With HSE06, we obtain for Nb3WCN3 (space group P3m1) a calculated energy gap of 0.00 eV.
Calculations on a (110) slab of B2 AuSc (film thickness 14.2 Å) with HSE06 yield a calculated energy gap of 0.00 eV. As measured, bulk AuSc (CsCl type, Pm-3m) has a band gap of 0 eV (a metal, no gap).
With HSE06, we obtain for the (001) surface of Au5Ag6Cu (space group Immm) (12.0 Å film) a calculated energy gap of 0.00 eV.
Calculations on a (110) slab of CoCuInNb (space group F-43m) (film thickness 10.8 Å) with HISS+SOC yield a calculated energy gap of 0.00 eV.
With PBEsol, we obtain for a (010) slab of Ca2O6PbSn (space group P21/c) (film thickness 8.7 Å) a calculated energy gap of 0.94 eV.
With SOGGA11, we obtain for Al2Ga2NP3 (space group Cm) a calculated energy gap of 0.00 eV.
With HSE06, we obtain for F6PdRb (space group R-3m) a calculated energy gap of 0.00 eV.
Calculations on hexagonal Br3La with HSE06 yield a calculated energy gap of 4.65 eV. In experiments on it, the band gap is 5.9 eV.
With HSE06, we obtain for a (100) slab of CuFe2Pd6 (space group Fmmm) (film thickness 3.9 Å) a calculated energy gap of 0.00 eV.
With PBEsol, we obtain for the (11-20) surface of Rb2LiCoCl6 (space group P-3m1) (6.8 Å film) a calculated energy gap of 1.23 eV.
Calculations on Ba2S3SiTe (space group Cc) with HSE06 yield a calculated energy gap of 3.59 eV.
Calculations on Ca2CdSb2 (space group Cmc21) with PBEsol (remark: doubtful: the gap is so narrow that the bands may be crossed or inverted) yield a calculated energy gap of 0.08 eV.
Calculations on O4WY (space group Cmmm) with r2SCAN yield a calculated energy gap of 0.00 eV.
Calculations on a (11-20) film of HgO2Sr (roughly 12 Å in thickness, outermost Hg sites occupied by Cd) with PBEsol yield a calculated energy gap of 2.07 eV.
With r²SCAN+rVV10, we obtain for a (110) slab of Au2MoNi (space group P4mm) (film thickness 3.9 Å) a calculated energy gap of 0.00 eV.
Calculations on AlCuNi6 (space group P4/mmm) with HISS yield a calculated energy gap of 0.00 eV.
With HSE12s, we obtain for CoGe4La2Pt (space group Amm2) a calculated energy gap of 0.00 eV.
Calculations on the (001) surface of BaZnCl4 (space group Pbcn) (10.2 Å film) with HSE06 yield a calculated energy gap of 6.20 eV.
With HSE06, we obtain for CoF6Li2Mg (space group R3) a calculated energy gap of 5.24 eV.
Calculations on a (110) film of AuCu2Zn (approximately 9 Å in thickness, {101}-oriented in the parent tetragonal frame, silver in place of the outermost gold) with r2SCAN yield a calculated energy gap of 0.00 eV.
With rVV10, we obtain for Ge2S2Se8Sn3 (space group Cm) a calculated energy gap of 0.00 eV.
Calculations on the (101) surface of CaLaCo4P4 (space group P4/mmm) (10.6 Å film) with vdW-DF-C09 yield a calculated energy gap of 0.00 eV.
With vdW-DF2, we obtain for a (311) slab of L12 AlNi3 (film thickness 5.3 Å) a calculated energy gap of 0.00 eV. When bulk AlNi3 (Cu3Au type, Pm-3m) is measured, the band gap is 0 eV (a metal, no gap).
With r²SCAN+D3(BJ), we obtain for GeMg4O8Sn (space group F-43m) a calculated energy gap of 3.40 eV.